DFT results

formula & symmetry & case & expt. & functional & calculated band gap [eV] \\
\hline
zinc-blende ZnS & - & - & band gap 3.84 eV (β, zincblende) & DFT (PBEsol) & 2.09 \\
monoclinic Pt₇PdGeSi₇ & Pm, monoclinic & - & - & r2SCAN meta-GGA & 0.00 \\
KLaSn2O6 & P4/mmm & - & - & DFT (PBEsol) & 1.46 \\
cubic Rb₂AgMnF₆ & Fm-3m, cubic & -1.6% uniaxial strain along [111] & - & DFT (PBEsol) & 0.00 \\
monoclinic Ga₃AlO₆ & Cm, monoclinic & +1.6% uniaxial strain along [010] & Al0.5Ga1.5O3 (alloy, monoclinic beta, C2/m): band gap 5.15 eV (film, XPS energy loss onset) & GLLB-SC & 4.71 \\
HfMoSe4 & - & sheet & - & r2SCAN meta-GGA & 0.00 \\
CuGeSeTe & P4/mmm & - & - & WC & 0.00 \\
trigonal HgZnTe₂ & P3m1, trigonal & - & - & PBE0 & 1.27 \\
tetragonal Ca₂H₂ClBr & P4mm, tetragonal & - & - & optB88-vdW & 4.10 \\
rhombohedral ScZnAlO₄ & R3m, rhombohedral & -2% biaxial strain in the (0001) plane & - & HSE06+D3(BJ)-ATM & 5.10 \\
RuPBr & P-6m2 & at 1 GPa & - & HSE03 & 0.00 \\
tetragonal Sr₂TiNbO₆ & P4/mmm, tetragonal & +2.4% uniaxial strain along [001], other dimensions held & - & DFT (PBEsol) & 0.00 \\
orthorhombic SrPbTi₂O₆ & Pmm2, orthorhombic & -1.5% biaxial strain in the (010) plane & Pb0.5Sr0.5TiO3 (alloy): optical gap 3.55 eV (film) & DFT (PBEsol) & 1.95 \\
rhombohedral CrRuCN & R3m, rhombohedral & - & - & AM05 & 0.00 \\
rhombohedral ScSbSe₂Te & R3m, rhombohedral & - & - & HSEsol & 0.73 \\
1T-stannic selenide & P-3m1, trigonal & +3% uniaxial strain along [1-100] & SnSe2 (P-3m1): band gap 1.0 eV (n-type) & DFT (PBE) & 0.16 \\
orthorhombic FeCoPdAu & Pmmm, orthorhombic & on the lattice of FeCoPdNi & - & DFT (PBEsol) & 0.00 \\
tetragonal NiAgCu₂ & I-4m2, tetragonal & +2.4% uniaxial strain along [110], other dimensions held & - & DFT-LDA & 0.00 \\
quartz (silicon(IV) oxide) & P3₂21, trigonal & -0.5% biaxial strain in the (0001) plane & unstrained SiO2 (quartz, P3121): band gap 9.0 eV (approximate) & HSE06 hybrid DFT & 7.72 \\
monoclinic Mg₂GeSiO₆ & Cc, monoclinic & - & - & MS2 & 4.07 \\
monoclinic hafnium(IV) oxide & - & +2% uniaxial strain along [010], other dimensions held & unstrained HfO2 (monoclinic, P21/c): band gap 5.8 eV & revTPSS & 4.01 \\
monoclinic BaPdZnAs₂ & C2/m, monoclinic & - & - & DFT (PBE) & 0.00 \\
orthorhombic W₂MoO₉ & Cmmm, orthorhombic & +3.6% biaxial strain in the (001) plane, other dimensions held & - & DFT (PBEsol) & 0.20 \\
Mo6Cu7 & R-3m & +2% biaxial strain in the (0001) plane & - & LDA (VWN) & 0.00 \\
trigonal InAl₅As₆ & P31m, trigonal & - & - & HSE06@PBE & 2.04 \\
rhombohedral Cr₃GeN & R-3m, rhombohedral & on the lattice of Cr3SnN & - & DFT (PBE) & 0.00 \\
rhombohedral NaLiSnMoO₆ & R3, rhombohedral & - & - & DFT (PBE) & 2.33 \\
hexagonal TiSiC₂ & P6₃mc, hexagonal & at 12 GPa & - & r2SCAN meta-GGA & 1.22 \\
cubic Cs₂AgScF₆ & Fm-3m, cubic & - & - & r2SCAN meta-GGA & 4.22 \\
tetragonal ZrRuN₂ & P4/mmm, tetragonal & on the lattice of ZrCrN2 & - & DFT (PBEsol) & 0.00 \\
β-gallium monoselenide & - & - & band gap 2.09 eV (hexagonal) & GW (G₀W₀@PBEsol) & 1.69 \\
WMoS2Se2 & P-6m2 & +1% biaxial strain in the (0001) plane & WMoS2Se2 (alloy, P63/mmc): optical gap 1.74 eV (nanostructure, UV-Vis absorbance) & GW (G₀W₀@PBE) & 1.11 \\